Simulation summary

HSE12 predicts that Sr2PtO4 [Imma] (on the lattice of Ca2PtO4) has a calculated smallest valence-to-conduction band gap at the same k-point of 3.605 eV. HISS gives Hf₂S₄Br₃Cl [No. 1] (remark: doubtful: it includes the strain energy of another functional's geometry) a formation energy referenced to the P-1 phases of HfS₂Br₂ and HfS₂Cl₂ of 1.716 meV per atom. GGA-PBEsol predicts that In₃AlPAs₃ [No. 160] (uniaxial [1-100] strain of +3%) (remark: without LO-TO splitting) has a highest-frequency Γ mode without LO–TO splitting of 352 cm⁻¹. GGA-PBEsol predicts that CuP2 [P21/c] (remark: without LO-TO splitting) has a highest-frequency Γ mode without LO–TO splitting of 488 cm⁻¹. Experiment gives CuP2 (monoclinic, P21/c) a highest zone-centre phonon of 496 cm⁻¹ (film, 300 K, Raman). HSE gives YPtPdIn [No. 216] an elastic stiffness coefficient c44 of 38.66 GPa, a Poisson's ratio (Hill) of 0.378, a polycrystalline P-wave velocity of 3.869 km/s, a polycrystalline transverse sound velocity of 1.715 km/s and a Debye temperature from elastic constants of 214.9 K. PBEsol+D3(BJ) gives half-Heusler LiZnAs [F-43m] a calculated smallest valence-to-conduction band gap at the same k-point of 0.941 eV. Measurements on it find a band gap of 1.51 eV (300 K, optical absorption edge). DFT-LDA predicts that Na3PSe4 [Pmn21] (remark: doubtful: it includes the strain energy of another functional's geometry) has a formation energy from the elements of -0.6 eV atom⁻¹. N12 predicts that TaNbWZn [No. 139] has an electronic density of states near the Fermi level (within about 0.4 eV) of 0.528 states/eV per atom, a Voigt–Reuss–Hill shear modulus of 72.11 GPa, an E_VRH of 192.7 GPa, a Γ-point frequency of the computational cell's topmost phonon branch of 222.9 cm⁻¹, a formation energy referenced to the P4/mmm phases of Nb₂WZn and Ta₂WZn of 0.882 meV per atom and a Poisson's ratio (Hill) of 0.336. GGA-PBEsol predicts that NbRhSi [No. 216] has a formation energy from the elements of -0.7 eV atom⁻¹. r2SCAN+D3(BJ) gives YHBr₂ [No. 194] an incompressibility of 29 GPa. DFT-LDA predicts that SnCd3SSe3 [R3m] (remark: doubtful: it includes the strain energy of another functional's geometry) has a formation energy from the elements of -0.5 eV atom⁻¹. r²SCAN gives B19 TiPt (uniaxial [001] strain of +1.5%) an electronic density of states near the Fermi level (within about 0.2 eV) of 0.864 states/eV per atom, an avg. Fermi velocity vF of 3.680 10⁵ m/s, an energy relative to the unstrained structure of 2.836 meV per atom and a stress along the uniaxial loading direction (positive for tension) of 3.790 GPa. HSE predicts that ZrPd₂Zn₃ [No. 99] has an atomic volume of 16 Å³/atom. r2SCAN+D3(BJ) gives Y₄Se₃SCl₄ [No. 42] ([100], [001] shear strain component = +0.75%) (remark: without LO-TO splitting) a highest-frequency Γ mode without LO–TO splitting of 281 cm⁻¹. MACE-MPA-0+D3(BJ) (machine-learned potential) gives Mg₂Al₂S₃Te₂ [No. 164] an incompressibility of 40 GPa. DD-PBE0 gives BaCaPF [No. 129] a calculated smallest valence-to-conduction band gap at the same k-point of 3.020 eV. HSE predicts that alumina (Al₂O₃) [No. 194] has a density ρ of 3.764 g/cm3, an average nearest-neighbor distance of 1.863 angstrom, an a of 3.005 angstrom, a c of 11.50 angstrom and a mean first-shell distance at the Al site of 1.901 angstrom. In the lab, Al2O3 (P63/mmc) shows a density of 3.35 g/cm³ (χ) and a = 5.63 Å (χ). rVV10 predicts that manganese ditelluride (MnTe₂) [No. 164] (with the lattice vectors of VTe₂) (remark: without LO-TO splitting) has a highest-frequency Γ mode without LO–TO splitting of 233 cm⁻¹. In experiments on unstrained MnTe2 (Pa-3), the highest zone-centre phonon is 183 cm⁻¹ (single crystal, polarised Raman scattering). r²SCAN gives Mg3La3AlGa2Si3 [C2] an electronic density of states near the Fermi level (within about 0.4 eV) of 0.360 states/eV per atom. LAK gives Zr₂Si₂TeSe [No. 99] (biaxial ε∥ = -1%, (110) plane) an electronic density of states near the Fermi level (within about 0.2 eV) of 0.117 states/eV per atom. r2SCAN+rVV10 gives nickel disilicide (NiSi₂) [No. 225] an electronic density of states near the Fermi level (within about 0.2 eV) of 0.272 states/eV per atom, an avg. Fermi velocity vF of 6.597 10⁵ m/s, a Drude plasma energy ħω_p averaged over directions of 5.322 eV and a directionally averaged resistivity–mean free path product of 13.90 10⁻¹⁶ Ω m². In experiments on it, the plasma energy is 4.6 eV (Drude fit to optical constants). HSE gives YInCu2O4 [P-6m2] (2 + 2 superlattice) a calculated energy gap of 1.8 eV. GGA-PBEsol gives gamma-CuBr [F-43m] (at 1.5 GPa) a Poisson's ratio (Hill) of 0.412, a polycrystalline P-wave velocity of 3.741 km/s, a polycrystalline transverse sound velocity of 1.450 km/s and a Debye temperature from elastic constants of 176.6 K. Experimentally, CuBr (F-43m) at ambient pressure has a longitudinal speed of sound of 3.33 km/s (single crystal, low temperature, resonant Brillouin scattering) and a Debye temperature of 207 K (300 K). r2SCAN-L predicts that Ge₃Si [No. 115] (uniaxial [001] strain of +1.5%) has an atomic volume of 22 Å³/atom. v2-sregTM gives AgGeSeS₂ [No. 12] (biaxial ε∥ = +3%, (001) plane) an electronic density of states near the Fermi level (within about 0.2 eV) of 0.631 states/eV per atom. PET-OMat-S (machine-learned potential) gives Zr2AuZn [Cmmm] an incompressibility of 110 GPa. GGA-PBEsol predicts that KLiSe [No. 187] has a n_avg (long-wavelength limit, mean over directions) of 1.994 and an optical birefringence (extraordinary minus ordinary) of -0.009. r2SCAN+D3(BJ) predicts that GeSeSO₈ [No. 8] has a Γ-point frequency of the computational cell's topmost phonon branch of 1377 cm⁻¹ and a formation energy referenced to the C2/m phases of GeS₂O₈ and GeSe₂O₈ of 2.523 meV per atom. GGA-PBEsol gives Rb2MnI5Br [I4mm] (remark: without LO-TO splitting) a highest-frequency Γ mode without LO–TO splitting of 242 cm⁻¹. HSE gives VPd [No. 51] (+1.5% strain along the [100] axis, no transverse cell relaxation) (remark: without LO-TO splitting) a highest-frequency Γ mode without LO–TO splitting of 223 cm⁻¹. vdW-DF3-opt1 predicts that InGaAlP₂As [No. 8] (remark: doubtful: it includes the strain energy of another functional's geometry) has a formation energy from the elements of -0.4 eV atom⁻¹. GGA-PBEsol gives YMn₂Sn₂ [No. 139] (remark: not the ground state) a lowest zone-center optical phonon frequency (negative if imaginary) of 82.43 cm⁻¹.